DFT results

r2SCAN run on cubic PuIn2 in Fd-3m, no. 227 finished: cell volume per atom = 25.5 Å^3/atom
r2SCAN+D3(BJ) run on tetragonal Nb7Mo in P4/mmm, no. 123, under biaxial strain of -0.75% in the (110) plane finished: cell volume per atom = 17.3 Å^3/atom
rev-vdW-DF2 run on rhombohedral Cu2CrBr6 in R3, no. 146 finished: cell volume per atom = 25.2 Å^3/atom
r2SCAN+D3(BJ) run on orthorhombic nitrogen (N) in Immm, no. 71, at 3 GPa finished: cell volume per atom = 14.8 Å^3/atom
rVV10 run on C16H11ClO in P1 finished: cell volume per atom = 9.9 Å^3/atom; vs measured: volume 10.22 Å³/atom (100 K, diffraction)
r2SCAN+D3(BJ) run on triclinic ordered Zr0.5Ti0.5Te3 in P-1, no. 2 finished: cell volume per atom = 28.3 Å^3/atom
r2SCAN run on CaBi2TiO6 in P-6m2 finished: cell volume per atom = 15.1 Å^3/atom
r2SCAN+rVV10 run on orthorhombic Co5Pt6 in Immm, no. 71 finished: cell volume per atom = 13.9 Å^3/atom
PBEsol run on tetragonal Au4Ni in I4/mmm, no. 139 finished: cell volume per atom = 15.6 Å^3/atom
LDA run on CsBiF4 in C2 (remark: doubtful) finished: cell volume per atom = 18.7 Å^3/atom
PET-MAD-S 1.6 (machine-learned potential) run on monoclinic In4HgSe3 in P2/c, no. 13 finished: cell volume per atom = 25.8 Å^3/atom
PBEsol run on tetragonal Ba3ZnAs2O in P4/mmm, no. 123, at 0.5 GPa finished: cell volume per atom = 31.7 Å^3/atom
AM05 run on cubic MoPt3 in Pm-3m, no. 221, under biaxial strain of +0.75% in the (001) plane finished: cell volume per atom = 15.0 Å^3/atom
PBEsol run on orthorhombic Hg3TeSe2 in Cmc2_1, no. 36, -3% uniaxial deformation along [001] finished: cell volume per atom = 30.5 Å^3/atom
MACE-MPA-0 (machine-learned potential) run on tetragonal CoRu2Ni3Si6 in P4mm, no. 99 finished: cell volume per atom = 12.2 Å^3/atom
HSE06 run on tetragonal CsKH2I4 in I422, no. 97 finished: cell volume per atom = 40.6 Å^3/atom
PBEsol run on triclinic CsSe3 in P-1, no. 2, +0.8% uniaxial deformation along [001] finished: cell volume per atom = 33.7 Å^3/atom
r2SCAN run on Lu3CuO6 in P-1 finished: cell volume per atom = 12.3 Å^3/atom
rVV10 run on monoclinic C14H8O2 in P2_1/c, no. 14, at 1.5 GPa finished: cell volume per atom = 8.8 Å^3/atom; vs measured: C14H8O2 (P21/c) at ambient pressure: volume 9.81 Å³/atom (197 K, diffraction)
PET-OMAD-S (machine-learned potential) run on TaW5Mo4 in P4/mmm, +1.5% biaxial strain in the (001) plane finished: cell volume per atom = 16.0 Å^3/atom
SevenNet-l3i5 (machine-learned potential) run on monoclinic lanthanum zirconate (La2Zr2O7) in C2/m, no. 12, under biaxial strain of +3% in the (001) plane finished: cell volume per atom = 19.0 Å^3/atom; vs measured: unstrained La2Zr2O7 (Fd-3m): volume 14.26 Å³/atom (diffraction)
rVV10 run on triclinic C20H20S2 in P-1, no. 2, at 2 GPa finished: cell volume per atom = 8.3 Å^3/atom; vs measured: C20H20S2 (P-1) at ambient pressure: volume 10.03 Å³/atom (300 K, diffraction)
PBEsol run on hexagonal NbCo2 in P6_3/mmc, no. 194, under biaxial strain of -1.6% in the (0001) plane finished: cell volume per atom = 12.0 Å^3/atom; vs measured: unstrained NbCo2 (Fd-3m): volume 12.95 Å³/atom (diffraction)
HSE06 run on rhombohedral Sn3Ge2SiN8 in R3m, no. 160, -0.5% uniaxial deformation along [1-100] finished: cell volume per atom = 11.1 Å^3/atom